DFT results

Calculations on a neutral native Sn interstitial in columbite-type stannic oxide (48-atom supercell, O-rich conditions) with GGA-PBEsol yield a defect formation energy of 11.19 eV.
With PET-OMAD-S (machine-learned potential), we obtain for W2TiSnS8 [C2/m, monoclinic] a Θ_D (elastic) of 266.3 K.
Calculations on Ta4CN2 [I4/mmm, tetragonal] with LDA (VWN) yield a density of states N(E) averaged over approximately E_F ± 0.4 eV of 0.429 states/eV per atom.
Calculations on a neutral interstitial N atom in SrGe2 (strontium digermanide) [P-3m1, trigonal] (27-atom supercell, Sr-rich conditions) with GGA-PBE yield a defect formation energy of 0.79 eV.
With GGA-PBEsol, we obtain for the TiNbP2(100) surface [Imm2, orthorhombic] (slab thickness = 9.9 Å) (remark: doubtful: it includes the strain energy of another functional's geometry) an E_surf of 2.62 J m⁻².
With GGA-PBE, we obtain for a Fe-for-Cu substitution in CuCr2Se4 [I41/amd, tetragonal] (substitution level 1/4) a density of states N(E) averaged over approximately E_F ± 0.4 eV of 0.408 states/eV per atom, a DOS spin polarization near E_F of 33.65 %, a cell spin magnetic moment of 25.31 μ_B and a largest on-site spin moment of 2.977 μ_B.
Calculations on the CdZnSe2(11-20) surface [P3m1, trigonal] (slab thickness = 8.3 Å) with HSE06@PBE yield an E_vac − E_VBM of 6.44 eV.
With GGA-PBE, we obtain for the ZrAlC2(110) surface [P4/mmm, tetragonal] (slab thickness = 11.4 Å) a density of states N(E) averaged over approximately E_F ± 0.2 eV of 0.619 states/eV per atom.
Calculations on a Bi-for-Ge substitution (site 3 of 6) in SiGe [Cm, monoclinic] (substitution level 1/18) with GFN1-xTB (tight binding) yield a calculated energy separation between the highest filled and lowest empty states of 0.000 eV.
With PET-OMat-S (machine-learned potential), we obtain for Al3Cu [Pm-3m] a cell volume per atom of 15.0 Å3/atom.
With r2SCAN meta-GGA, we obtain for the MgZn2O3(010) surface [Imm2, orthorhombic] (slab thickness = 4.8 Å) an E_vac − E_VBM of 6.01 eV.
With PBEsol0, we obtain for a P-for-C substitution (site 1 of 2) in Si3C2Ge [P21, monoclinic] (substitution level 1/8) (remark: doubtful) a cell spin magnetic moment of 0.000 μ_B and a largest on-site spin moment of 0.000 μ_B.
Calculations on the Li2Ga2Se3S(010) surface [Cm, monoclinic] (slab thickness = 5.9 Å) with PBE+D3 yield a calculated E_gap of 1.54 eV.
With GGA-PBE, we obtain for the B2 ScCu(110) surface [Pm-3m, cubic] (slab thickness = 4.6 Å) a density of states N(E) averaged over approximately E_F ± 0.2 eV of 1.052 states/eV per atom.
Calculations on the CrB-type calcium monosilicide(001) surface (slab thickness = 5.8 Å) with r²SCAN+D3(BJ) yield a density of states N(E) averaged over approximately E_F ± 0.2 eV of 1.062 states/eV per atom.
Calculations on C substituting for N in TaMoN [P4/nmm] (1 in 8) with GGA-PBE yield a ΔE_sub of 0.87 eV.
When GeO2 (P42/mnm) is measured, the volume is 9.23 Å³/atom (diffraction). Calculations on alpha-cristobalite germania [P41212, tetragonal] with MACE-MPA-0 (machine-learned potential) yield a cell volume per atom of 16.1 Å3/atom.
Calculations on a Br-for-Se substitution (next to 3 Ti) in HfTiSe4 [P-3m1, trigonal] (substitution level 1/16) with PBE+D3(BJ) (remark: doubtful: the average over energy may be far from the value at the Fermi level itself, and can even change the other way) yield a density of states N(E) averaged over approximately E_F ± 0.4 eV of 0.299 states/eV per atom.
Calculations on GaSc2InO6 [R3, rhombohedral] with optB88-vdW yield a directionally averaged hole effective mass (harmonic mean) of 3.149 m₀ and a ΔH_mix relative to GaIn3O6 (R3) and GaSc3O6 (R3) of 12.69 meV per atom.
Calculations on the (11-20) surface of ZnCd2Se2Te [P3m1] (6.6 Å film) with r2SCAN meta-GGA yield a mean nearest-neighbor separation of 2.542 Å, a slab thickness between the outermost nuclei of 4.670 Å and a closest atom–atom distance of 2.379 Å.
With GGA-PBEsol, we obtain for the rutile chromium dioxide(100) surface (slab thickness = 11.0 Å) a density of states N(E) averaged over approximately E_F ± 0.2 eV of 0.349 states/eV per atom and a DOS spin polarization near E_F of 99.91 %.
With PET-MAD-S 1.6 (machine-learned potential), we obtain for Ba5Al9 [R-3m, rhombohedral] an elastic tensor component C44 of 30.30 GPa and a highest Γ-point phonon frequency of the simulation cell of 310.6 1/cm.
With GGA-PBE, we obtain for the In2GaP3(100) surface [I-4m2, tetragonal] (slab thickness = 4.1 Å) an electron affinity χ of 3.87 eV.
Calculations on MnCo2 [P-3m1, trigonal] with GGA-PBE (remark: doubtful: it includes the strain energy of another functional's geometry) yield a formation enthalpy of 0.11 eV atom⁻¹.
Calculations on the (111) surface of fluorite-type CoSi2 [Fm-3m] (12.3 Å film) with GGA-PBEsol yield a density of states N(E) averaged over approximately E_F ± 0.2 eV of 0.516 states/eV per atom.
With revPBE, we obtain for the NiAl5(100) surface [Cmmm, orthorhombic] (slab thickness = 5.9 Å) (remark: doubtful) a density of states N(E) averaged over approximately E_F ± 0.2 eV of 0.578 states/eV per atom.
Calculations on a neutral missing Zr atom in Zr3N4 (zirconium(IV) nitride) [I-43d, cubic] (28-atom simulation cell) with GGA-PBE yield a cell spin magnetic moment of 4 μ_B and a largest on-site spin moment of 0.442 μ_B.
With AM05, we obtain for Pt4Pd2Si3 [Amm2] a cell volume per atom of 14.0 Å3/atom.
Calculations on the Ga3B2As4Sb(11-20) surface [R3m, rhombohedral] (slab thickness = 3.9 Å) with GGA-PBE yield a mean nearest-neighbor separation of 2.236 Å, a slab thickness between the outermost nuclei of 3.304 Å and a closest atom–atom distance of 1.974 Å.
Calculations on a neutral Cu antisite on the Se site in marcasite-type copper diselenide (24-atom simulation cell) with GGA-PBEsol yield a density of states N(E) averaged over approximately E_F ± 0.4 eV of 0.483 states/eV per atom.
Calculations on La2Pd3PtGa3Al3 [P3m1, trigonal] with revTPSS (remark: doubtful: it includes the strain energy of another functional's geometry) yield a ΔH_mix relative to La2Pd4Ga3Al3 (P6/mmm) and La2Pt4Ga3Al3 (P6/mmm) of -3.166 meV per atom.
Calculations on a Te-for-P substitution in AlP (aluminium phosphide) [Imm2, orthorhombic] ((110)-oriented, in-plane biaxial strain of +0.8%, 1 of 16 sites doped) with GGA-PBE yield a ΔE_sub of 1.47 eV.